We ran PBEsol on RbNbF3 [Pm-3m] (pressurized to 8 GPa) and found that its N(E) within ~0.2 eV of EF is 1.061 states/eV per atom.

We ran PBE on TaC [P63/mmc] (initial structure: wurtzite) and found that its N(E) within ~0.2 eV of EF is 0.421 states/eV per atom, its average vF is 6.424 10⁵ m/s and its energy relative to the P-62m phase is -327.6 meV/atom.

When AuTa [P4/mmm] (on the lattice of AuCu) is calculated with LDA, the N(E) within ~0.2 eV of EF is 0.680 states/eV per atom and the average vF is 6.153 10⁵ m/s.

When Ga2Sb2PAs3 [Cm] is calculated with PBEsol+D3 (remark: doubtful), the N(E) within ~0.2 eV of EF is 0.090 states/eV per atom.

When CaAu2ZrSe4 [I-4m2] is calculated with PBE, the N(E) within ~0.2 eV of EF is 0.304 states/eV per atom.

When CrCTe [Pmn21] (+1% biaxial strain in the (010) plane) is calculated with PBE, the N(E) within ~0.2 eV of EF is 0.326 states/eV per atom, the near-EF spin polarization is 69.73 %, the maximum atom-resolved spin moment is 2.342 Bohr magnetons, the strain energy Es is 2.209 meV/atom and the ⟨σ∥⟩ (tension positive) is 2.409 GPa.

When Zr2CN [P4/mmm] (fixed Nb2CN cell) is calculated with PBEsol, the N(E) within ~0.2 eV of EF is 0.229 states/eV per atom.

When ZrTaC [P3m1] is calculated with PBEsol, the N(E) within ~0.2 eV of EF is 1.013 states/eV per atom and the average vF is 2.753 10⁵ m/s.

We ran r2SCAN on Ag2Cu3NiSn2 [R3m] (pressurized to 3 GPa) and found that its N(E) within ~0.2 eV of EF is 0.304 states/eV per atom.

We ran PBE+D3 on InAlCO [P3m1] (+1.2% biaxial strain in the (0001) plane) (remark: doubtful: the average over energy may be far from the value at the Fermi level itself, and can even change the other way) and found that its N(E) within ~0.2 eV of EF is 0.134 states/eV per atom.

We ran r2SCAN+rVV10 on PdFePtNi [Pmmm] and found that its N(E) within ~0.2 eV of EF is 0.618 states/eV per atom, its average vF is 3.763 10⁵ m/s, its near-EF spin polarization is -61.62 % and its maximum atom-resolved spin moment is 3.456 Bohr magnetons.

We ran PBEsol on CoAgInSb [Pmn21] (fixed CoAgAlSb cell) and found that its N(E) within ~0.2 eV of EF is 0.542 states/eV per atom.

We ran r2SCAN on Hf2TiC3 [I4/mmm] and found that its N(E) within ~0.2 eV of EF is 0.123 states/eV per atom.

Experiment gives ZrN (Fm-3m) a shear modulus of 153 GPa (rock salt, average shear modulus), a Young's modulus of 510 GPa (fcc), a C11 of 471 GPa (rock salt) and a C12 of 88 GPa (295 K, neutron scattering). When rock-salt ZrN [Fm-3m] is calculated with PBE, the N(E) within ~0.2 eV of EF is 0.339 states/eV per atom, the average vF is 10.06 10⁵ m/s, the arithmetic mean of the Voigt and Reuss shear moduli is 150.5 GPa, the isotropic Young's modulus in the Voigt–Reuss–Hill (VRH) scheme is 376.0 GPa, the elastic stiffness c11 is 533.4 GPa and the elastic stiffness c12 is 107.7 GPa.

As measured, Mo (Im-3m) has a shear modulus of 125.6 GPa (bcc, polycrystal, 298 K), a Young's modulus of 324 GPa (bcc, 298 K), a C11 of 463 GPa (bcc) and a C12 of 173 GPa (bcc). When Mo [Im-3m] is calculated with PBE, the N(E) within ~0.2 eV of EF is 0.624 states/eV per atom, the average vF is 7.857 10⁵ m/s, the arithmetic mean of the Voigt and Reuss shear moduli is 119.6 GPa, the isotropic Young's modulus in the Voigt–Reuss–Hill (VRH) scheme is 311.4 GPa, the elastic stiffness c11 is 466.0 GPa and the elastic stiffness c12 is 159.8 GPa.

When Ca2HfNbO6 [P4/mmm] (fixed Sr2HfNbO6 cell) is calculated with PBE, the N(E) within ~0.2 eV of EF is 0.252 states/eV per atom.

In the lab, MnCoGe (hexagonal Ni2In-type, P63/mmc) shows an ordered moment of 2.4 μB (for Mn, NMR). We ran PBE on Ni2In-type MnCoGe (biaxially strained by +2.4% in the (0001) plane) and found that its N(E) within ~0.2 eV of EF is 0.752 states/eV per atom, its near-EF spin polarization is -4.20 %, its maximum atom-resolved spin moment is 2.805 Bohr magnetons, its strain energy Es is 16.63 meV/atom and its ⟨σ∥⟩ (tension positive) is 8.710 GPa.

When Pt2Ni2GeSi3 [Pm] (+0.8% biaxial strain in the (100) plane) is calculated with PBEsol, the N(E) within ~0.2 eV of EF is 0.349 states/eV per atom and the ⟨σ∥⟩ (tension positive) is 1.837 GPa.

When Ti2ZrS3Se3 [P3m1] (+4.5% [1-100] uniaxial strain, lateral dimensions fixed) is calculated with rev-vdW-DF2 (remark: doubtful), the N(E) within ~0.2 eV of EF is 0.194 states/eV per atom.

We ran PBEsol on MnFeCo3Ni3 [P4mm] (+2% uniaxial strain along [110], other dimensions held) and found that its N(E) within ~0.2 eV of EF is 1.169 states/eV per atom, its near-EF spin polarization is -8.76 %, its maximum atom-resolved spin moment is 2.667 Bohr magnetons, its strain energy Es is 4.382 meV/atom and its σ (uniaxial, tension positive) is 6.724 GPa.

When Fe2SSe [P-6m2] (pressurized to 4 GPa) is calculated with LDA, the N(E) within ~0.2 eV of EF is 0.929 states/eV per atom and the average vF is 2.718 10⁵ m/s.

We ran RPBE on L10 PtZn and found that its N(E) within ~0.2 eV of EF is 0.227 states/eV per atom, its average vF is 11.20 10⁵ m/s, its arithmetic mean of the Voigt and Reuss shear moduli is 60.66 GPa, its isotropic Young's modulus in the Voigt–Reuss–Hill (VRH) scheme is 161.7 GPa, its elastic stiffness c11 is 271.3 GPa and its elastic stiffness c12 is 86.75 GPa.

We ran PBE on Cs2AuInBr6 [Fm-3m] (pressurized to 1.5 GPa) and found that its N(E) within ~0.2 eV of EF is 0.143 states/eV per atom.

We ran LAK on IrAl3 [R-3m] (-2.4% uniaxial strain along [1-100], other dimensions held) and found that its N(E) within ~0.2 eV of EF is 0.342 states/eV per atom.